PBEsol0 predicts that a nitrogen-for-oxygen substitution (site 2 of 2) in ReO2F3 [P21/c] (on 1 of 16 sublattice sites) (remark: doubtful) has a calculated maximum bandgap in the neighbourhood of the Fermi energy of 3.664 eV. HSE06 gives spinel GeCu2O4 [I41/amd] (remark: not the ground state) a calculated maximum bandgap in the neighbourhood of the Fermi energy of 2.961 eV, a calculated electronic gap between occupied and empty levels of 2.961 eV and a maximum local spin moment of 0.761 μB. In experiments on GeCu2O4 (I41/amd), the ordered moment is 0.89 μB (for Cu, roughly, at 2 K, by neutron diffraction, on a powder). HSE06 predicts that In substituting for W in scheelite-type BaWO4 [I41/a] (1 in 8) has a calculated maximum bandgap in the neighbourhood of the Fermi energy of 3.652 eV, a calculated electronic gap between occupied and empty levels of 0.391 eV, a net magnetic moment of the simulation cell (spin only) of 3 μB and a maximum local spin moment of 0.670 μB. HSE06 predicts that a tin-for-lead substitution in Na2PbI4 [Cmmm] (with 12.5% tin) has a calculated maximum bandgap in the neighbourhood of the Fermi energy of 3.225 eV and a calculated electronic gap between occupied and empty levels of 3.225 eV. r2SCAN gives a carbon-for-nickel substitution in NiTa2O6 [P42/mnm] (on 1 of 4 sublattice sites) a calculated maximum bandgap in the neighbourhood of the Fermi energy of 2.506 eV and a calculated electronic gap between occupied and empty levels of 2.506 eV. HSE06 predicts that InAl3AsSb3 [Amm2] has a calculated maximum bandgap in the neighbourhood of the Fermi energy of 1.000 eV and a calculated electronic gap between occupied and empty levels of 1.000 eV. r2SCAN gives a zinc-for-silver substitution in tetragonal AgGaS2 (with 12.5% zinc) a calculated maximum bandgap in the neighbourhood of the Fermi energy of 1.345 eV and a calculated electronic gap between occupied and empty levels of 0.000 eV. When undoped AgGaS2 (I-42d) is measured, the band gap is 2.73 eV. mBEEF gives a sulfur-for-tellurium substitution in SiTe [Cmc21] (with 8.33% sulfur) a calculated maximum bandgap in the neighbourhood of the Fermi energy of 0.875 eV and a calculated electronic gap between occupied and empty levels of 0.875 eV. As measured, undoped SiTe (amorphous) has an optical gap of 1.24 eV (mobility edge to mobility edge transition, pump-probe reflectivity). M06-2X predicts that a cadmium-for-zinc substitution (site 1 of 2) in MgZn2Te3 [P21] (on 1 of 8 sublattice sites) has a calculated maximum bandgap in the neighbourhood of the Fermi energy of 4.895 eV and a calculated electronic gap between occupied and empty levels of 4.895 eV. vdW-DF2 gives a hafnium-for-aluminum substitution (site 2 of 2) in CaAl2O4 [P21/m] (on 1 of 8 sublattice sites) a calculated maximum bandgap in the neighbourhood of the Fermi energy of 4.327 eV and a calculated electronic gap between occupied and empty levels of 0.190 eV. MGGAC predicts that a cadmium-for-zinc substitution in Mg5ZnO6 [R32] (on 1 of 4 sublattice sites) has a calculated maximum bandgap in the neighbourhood of the Fermi energy of 3.459 eV and a calculated electronic gap between occupied and empty levels of 3.459 eV. r2SCAN0 gives LaAgCdP2 [P3m1] a calculated maximum bandgap in the neighbourhood of the Fermi energy of 2.172 eV and a calculated electronic gap between occupied and empty levels of 2.172 eV. HSE06 gives substitutional rhodium (site 3 of 3) in open-framework Si (Si24) (on 1 of 36 sublattice sites) (remark: doubtful: the run may have ended in a false, metastable or unconverged electronic or spin state) a calculated maximum bandgap in the neighbourhood of the Fermi energy of 0.239 eV, a calculated electronic gap between occupied and empty levels of 0.000 eV, a net magnetic moment of the simulation cell (spin only) of 0.500 μB and a maximum local spin moment of 0.066 μB. Experimentally, undoped Si (Cmcm) has a band gap of 1.29 eV (powder, optical absorption edge). mBEEF gives a neutral arsenic vacancy (site 2 of 4) in Ga6Al2As7Sb [Pmm2] (periodic cell with 32 atoms) (remark: doubtful: the moment doesn't fit the electron count, so bands are partly filled on this k-mesh) a calculated maximum bandgap in the neighbourhood of the Fermi energy of 0.235 eV and a calculated electronic gap between occupied and empty levels of 0.000 eV. HSE06 predicts that a neutral O vacancy (site 1 of 5) in CrPO5 [Cc] (28-atom cell) has a calculated maximum bandgap in the neighbourhood of the Fermi energy of 1.653 eV, a calculated electronic gap between occupied and empty levels of 1.653 eV, a net magnetic moment of the simulation cell (spin only) of 6 μB and a maximum local spin moment of 2.389 μB. r2SCAN predicts that Ta substituting for Zn in ilmenite-type ZnGeO3 [R-3] (25% Ta) has a calculated maximum bandgap in the neighbourhood of the Fermi energy of 1.227 eV and a calculated electronic gap between occupied and empty levels of 0.000 eV.